1. strontium indium oxide (Pnma), ε_[001] = +1.2%, uniaxial: PET-MAD-S 1.6+D3(BJ) (machine-learned potential) atomic volume 13.2 A^3/atom; vs measured: unstrained SrIn2O4 (Pnma): volume 13.10 Å³/atom (diffraction)
2. Zn4AuZr (P6/mmm): SCAN+rVV10 electronic density of states near the Fermi level (within about 0.2 eV) 0.357 states/eV per atom
3. In2CoSc3 (P4/mmm), ε_biax = +2.4% in the (110) plane: GGA-PBEsol net magnetic moment μ 0.05 μB per atom
4. Zn2CdMgSeS3 (Cm): HSE06 density 4.042 g/cm3, mean nearest-neighbour (NN) spacing 2.412 Å, a-axis lattice constant 7.964 Å, length of lattice vector b 8.003 Å, c lattice constant 6.953 Å, cell angle beta (conventional cell) 124.8 degrees
5. Al4AsSe3 (I4/mmm): HISS (remark: without LO-TO splitting) highest-frequency Γ mode without LO–TO splitting 238 cm⁻¹
6. AlLa2Mg (P4/mmm): r²SCAN basal-plane ρλ 27.01 10⁻¹⁶ Ω m², c-axis resistivity–mean free path product 16.57 10⁻¹⁶ Ω m²
7. Cd2GeSiAs4 (I-42m): HSE06 atomic volume 24.7 A^3/atom
8. Zn7HgSe8 (P3m1): PET-MAD-S 1.6 (machine-learned potential) atomic volume 23.5 A^3/atom
9. In2Te (C2/m), ε_biax = -3% in the (001) plane: LDA atomic volume 27.7 A^3/atom
10. WCrN (P4/nmm): OFR2 formation energy from the elements -0.27 eV per atom
11. Sc2N (P-3m1): WC formation energy from the elements -1.36 eV per atom
12. MgHfF6 (Fm-3m): r²SCAN (remark: doubtful: two programs disagree under PBEsol) formation energy from the elements -4.00 eV per atom
13. AuSH (P-1): r2SCAN+D3(BJ) formation energy from the elements -0.07 eV per atom
14. Ta2Nb2CN3 (Pmm2): PET-OMat-S (machine-learned potential) K_0 313 GPa
15. MgPb3Se2Te2 (R3m), +2% equibiaxial strain in (10-10), other strain components zero: HSE06 computed direct gap E_g,dir 1.246 eV, strain energy E_s 6.663 meV/atom, direction-averaged in-plane stress σ_ip (positive for tension) 1.556 GPa
16. Sn2Si3C3 (Pm), +1% equibiaxial strain in (100), other strain components zero: r²SCAN mean nearest-neighbour (NN) spacing 1.974 Å, minimum distance from Sn to its nearest neighbors 2.356 Å, longest Sn–neighbour distance in the first coordination sphere 3.409 Å